When KZnSb [P6̄m2] is calculated with r2SCAN+rVV10, the energy of formation is -0.49 eV/atom.

When magnesium-doped GaN containing 5 mol% AlN, with a dopant concentration of 10^15 cm⁻³, grown at 750 °C and anion share 1 is calculated with VASP (PBEsol with hybrid band edges), the acceptor level is 0.564 eV.

When the (110) surface of Pt7Si3 [Im-3m] (another cut) is calculated with r²SCAN (remark: perhaps lowered by a distortion), the surface energy is 1.14 J/m2.

We ran our DFT code (r2SCAN) on BP:Si ([Si] = 10^17.5 cm⁻³, growth temperature 1100 °C, anion share 0) and found that its log10 of the holes per cm³ is 17.38, its acceptor level is 0.0762 eV, its log10 of the compensating charge per cm³ is 12.59 and its supersaturation is -0.765 eV.

When the F–Si–(μ-O)–Si(O)–OH surface dimer is calculated with GGA-PBE, the strain and crowding energy is 0.31 eV per dimer.

We ran r2SCAN+U ΔSCF on NaLi3Se2 [P-4m2] and found that its Stokes shift of Eu²⁺ is 0.28 eV and its depth of Eu²⁺'s 5d level below the conduction band is 0.74 eV.

We ran r²SCAN on BaIrF₆ [R3̄] and found that its density is 6.43 g/cm³, its energy above competing phases is -118 meV/atom and its cohesive energy is 4.53 eV/atom.

When Hg3MoO6 [C2] is calculated with r2SCAN+rVV10, the volume is 15.2 Å³/atom.

We ran r2SCAN+U on ordered spinel NiMn₃O₈ and found that its calculated band gap is 1.83 eV.

We ran r²SCAN on WMnB [Pnma] and found that its net moment is 0.64 μB/atom.

When the (0001) face of hexagonal close-packed Re is calculated with GGA-PBE, the work function is 4.92 eV. As measured, it has a work function of 5.15 eV ((0001) face).

We ran r2SCAN+rVV10 on ordered PbTe₀.₅S₀.₅ [R3̄m] and found that its net moment is 0.00 μB/atom.

We ran r2SCAN+rVV10 on LiGaGeO₄ [P4₁22] and found that its density-of-states mass of the electrons is 0.35 mₑ, its electron mass in the lightest direction is 0.35 mₑ, its electron mass in the heaviest direction is 0.36 mₑ, its electrons' distance to the next band at their edge is 1.58 eV, its density-of-states mass of the holes is 13.22 mₑ and its hole mass in the lightest direction is 4.43 mₑ.

We ran r²SCAN on the (101̄0) face of SrTaAsS [P6₃mc] and found that its surface energy is 0.76 J/m2.

We ran r²SCAN on ZrO2: monoclinic ZrO2 with 1 C, 1 N and 1 H added, and 1 O removed, structure 9e8b11 and found that its energy from the start is -3.13 eV.

We ran HSE06 on TlAsSe₂ [P2₁] and found that its calculated least direct gap is 1.70 eV.

We ran HSE06 on K₂Au₂ZrTe₄ [C222] and found that its calculated least direct gap is 1.80 eV.

We ran r2SCAN+rVV10 on CdBrCl [Pnma] and found that its volume is 26.4 Å³/atom.

When a 10-µm-thick 2H-AlN drift layer doped to 2 × 10¹⁶ cm⁻³ is calculated with GGA-PBEsol, the energy above the binaries is 0.0 meV per atom.

We ran HSE06 on ScBeAlC₂ [P3m1] and found that its calculated least direct gap is 2.45 eV.

When Cd₂GeO₄ [Pna2₁] is calculated with r2SCAN+rVV10, the density is 6.61 g/cm³, the energy above competing phases is 23 meV/atom and the cohesive energy is 4.17 eV/atom. Experimentally, Cd2GeO4 (olivine, Pnma) has a density of 6.4 g/cm³ (direct density measurement).

When BiWO4Cl [P4/nmm] is calculated with HSE06+D3, the net moment is 0.00 μB/atom.

We ran r²SCAN on the (211) face of B2 MgAu and found that its surface energy is 1.03 J/m2.

We ran GGA-PBE on bcc Ta and found that its mean surface energy is 2.42 J/m², its spread of the work function is 429 meV and its mean surface stress is 2.25 N/m.

When In₂PSb under −2% strain is calculated with VASP (HSE06, coarse mesh), the log10 of the direct electron Auger coefficient Cn is -27.45 cm⁶/s, the log10 of the direct hole Auger coefficient Cp is -26.14 cm⁶/s and the height of the lowest X or L valley is 0.553 eV.

We ran r²SCAN on Zr₂ReOs [Fm3̄m] and found that its energy of formation is -0.44 eV/atom.

When the (110) face of Sc₃AgO [Pm3̄m] is calculated with r²SCAN, the work function is 2.84 eV.

We ran GGA-PBEsol on Ca/Si(2 ML)/GaP(110) and found that its log10 of the density of mid-gap states is 13.57 per eV and cm² and its work of separation is 2.95 J/m².

When Ca3GeO5 [P63mc] is calculated with r²SCAN, the energy of formation is -2.70 eV/atom.

We ran r2SCAN+rVV10 on ZnBeS2 [R3m] and found that its energy of formation is -1.06 eV/atom.

When cubic Ca₂Ge is calculated with r²SCAN, the net moment is 0.00 μB/atom.

When NaAg₂BiCl₆ [R3̄] is calculated with r2SCAN+rVV10, the net moment is 0.00 μB/atom.